Simulation summary

Measurements on NaCl (Fm-3m) find a bulk modulus of 26.6 GPa (4.2 K). We ran DFT-PBE on rock-salt NaCl [Fm-3m] and found that its bulk modulus is 24 GPa.
When cubic TiC is calculated with DFT-PBE, the density of states within about 0.4 eV of the Fermi level is 0.161 states/eV per atom.
When BaSr2Hg3 [P-3m1] is calculated with PET-OMAD-S (machine-learned potential), the shear modulus (Hill average) is 16.21 GPa, the Young's modulus (Hill average) is 41.01 GPa, the highest zone-centre vibration of the computed cell is 102.7 cm⁻¹, the energy of mixing from SrHg and BaHg in the Pm-3m structure is 8.357 meV/atom, the Poisson's ratio (Hill average) is 0.265 and the longitudinal speed of sound in a polycrystal is 2.513 km/s.
We ran DFT-r2SCAN on C3 Nb1 Ta2 [P-3m1, trigonal] (remark: without LO-TO splitting) and found that its highest zone-center phonon frequency is 664 cm-1.
We ran DFT-PBEsol on ordered Cd0.5Zn0.5Te [P-4m2, tetragonal] and found that its shear modulus (Hill average) is 17.99 GPa, its Young's modulus (Hill average) is 47.67 GPa, its elastic constant C11 is 73.53 GPa, its elastic constant C12 is 24.09 GPa and its elastic constant C13 is 37.92 GPa.
We ran PET-OMAD-S (machine-learned potential) on collapsed tetragonal CaFe2As2 [I4/mmm] and found that its bulk modulus is 96 GPa.
We ran PW91 on ZrPtGe [F-43m] (-3% uniaxial strain along [110]) and found that its calculated smallest direct gap is 1.528 eV.
We ran DFT-PBEsol on RhPtIr2 [P4/mmm] and found that its density is 19.57 g/cm³, its mean distance to the nearest neighbour is 2.635 Å, its lattice constant a is 3.302 Å, its lattice constant c is 5.309 Å and its mean distance from the Ir site to its 14 nearest neighbours is 2.858 Å.
When Pb2 S1 Se2 Sn1 [I4mm, tetragonal] is calculated with PET-OMat-S (machine-learned potential), the volume is 29 Å³/atom.
Experiment gives unstrained CaFCl (P4/nmm) a volume of 17.23 Å³/atom (diffraction). We ran optB88-vdW on rorisite (CaFCl) [P4/nmm] (+3% biaxial strain in the (001) plane) and found that its volume is 17 Å³/atom.
In the lab, LiF (Fm-3m) shows a volume of 8.17 Å³/atom (diffraction). When rock salt LiF is calculated with DFT-PBE, the volume is 8 Å³/atom.
We ran DFT-PBEsol on N1 Ta1 V1 [P3m1, trigonal] and found that its phonon-limited resistivity at 300 K is 15 μΩ cm.
We ran DFT-PBE on beta1-NiZn [P4/mmm, tetragonal] and found that its density of states within about 0.2 eV of the Fermi level is 0.310 states/eV per atom, its mean Fermi velocity is 7.281 10⁵ m/s, its Drude plasma energy (mean over directions) is 6.187 eV, its Drude plasma energy (in the basal plane) is 5.318 eV, its Drude plasma energy (along c) is 7.634 eV and its resistivity times mean free path, ρλ (mean over directions) is 10.04 10⁻¹⁶ Ω m².
We ran PET-OMAD-S (machine-learned potential) on ZrScCo4Si4 [Cmmm] and found that its shear modulus (Hill average) is 100.3 GPa, its Young's modulus (Hill average) is 252.1 GPa, its highest zone-centre vibration of the computed cell is 500.2 cm⁻¹, its energy of mixing from ScCo2Si2 and ZrCo2Si2 in the I4/mmm structure is -1.355 meV/atom, its Poisson's ratio (Hill average) is 0.257 and its longitudinal speed of sound in a polycrystal is 7.088 km/s.
We ran DFT-PBEsol on B1 N1 O4 [I-4, tetragonal] and found that its bulk modulus is 122 GPa.
In the lab, unstrained Na2Te (Fm-3m) shows a volume of 32.42 Å³/atom (diffraction). We ran DFT-PBEsol on Na2Te [Fm-3m] (+1.6% uniaxial strain along [110]) and found that its volume is 32 Å³/atom.